Simulation summary

PBEsol run on Ta3NiSi4 (Pm, monoclinic), biaxial ε_∥ = -3%, (001) plane finished: a-axis length = 4.748 angstrom, unit-cell parameter b = 3.631 angstrom, c = 6.764 angstrom, volumetric mass density = 10.35 g/cm³, mean distance to the closest neighbouring atom = 2.362 angstrom, shortest Ni nearest-neighbour distance = 2.172 angstrom
PBE run on layered Cs3Sb2I9, biaxial ε_∥ = +2.4%, (0001) plane finished: strain component in the direction normal to (0001) = -1.738 %
PBE run on 2H-AgGaO2 finished: volumetric mass density = 6.952 g/cm³, mean distance to the closest neighbouring atom = 2.049 angstrom, a-axis length = 3.039 angstrom, c = 12.52 angstrom, mean bond length between the Ag site and its 2 nearest neighbours = 2.116 angstrom
revPBE run on Li8HfO6 (R-3) finished: theoretical E_g = 5.58 eV
LDA run on HfGe2SiO8 (Cmm2, orthorhombic) finished: atomic volume = 9.7 Å^3/atom
PBEsol run on GeSc2Se2Te2 (Imm2, orthorhombic) (remark: doubtful: the gap is so narrow that the bands may be inverted) finished: hole eff. mass (directional harmonic avg.) = 0.244 mₑ
PBEsol run on Fe2CoPtNi8 (Amm2), -2.4% uniaxial strain along [001] finished: net magnetization = 1.02 μ_B/atom
r²SCAN run on TiSi (F-43m, cubic), at 12 gigapascals (remark: without LO-TO splitting) finished: highest Γ-point phonon frequency = 389 cm-1
r²SCAN run on SrAl2SnO6 (P4/mmm, tetragonal) finished: volumetric mass density = 5.791 g/cm³, mean distance to the closest neighbouring atom = 1.987 angstrom, a-axis length = 3.736 angstrom, c = 7.322 angstrom, mean bond length between the Sn site and its 12 nearest neighbours = 2.532 angstrom
r²SCAN run on Al4C2Sn (R3m, rhombohedral) finished: formation enthalpy = 0.05 eV atom⁻¹
PBE run on PdCo2 (P-6m2, hexagonal) finished: formation enthalpy = 0.08 eV atom⁻¹
EAM (force field) run on Fe9PtPd2 (Cmmm, orthorhombic) finished: lowest zone-centre optic mode frequency (negative when imaginary) = 58.59 cm-1
PBE run on Cs2PbO3 (Cmc21, orthorhombic), uniaxial strain ε = +2% along [001] finished: a-axis length = 11.60 angstrom, unit-cell parameter b = 7.828 angstrom, c = 6.308 angstrom, volumetric mass density = 6.041 g/cm³, mean distance to the closest neighbouring atom = 2.435 angstrom, shortest O nearest-neighbour distance = 2.060 angstrom; vs observed: Cs2PbO3 (Cmc21): a = 11.32, b = 7.84, c = 6.05 Å (on the paper's own axes)
PET-MAD-S 1.6+D3(BJ) (machine-learned potential) run on In5GaP2Sb4 (Cm, monoclinic), biaxial ε_∥ = -1%, (001) plane finished: strain energy = 1.910 meV/atom, avg. in-plane stress (+ = tension) = -1.052 GPa
GFN1-xTB (tight binding) run on TiS2 (P-3m1, trigonal), biaxial ε_∥ = -1.2%, (0001) plane (remark: doubtful: it relaxed to a cell whose proportions differ from the given one's by over 8%) finished: lowest zone-centre optic mode frequency (negative when imaginary) = 229.3 cm-1
PBEsol run on Au4NCl (I-4m2), at 16 GPa finished: atomic volume = 16.0 Å^3/atom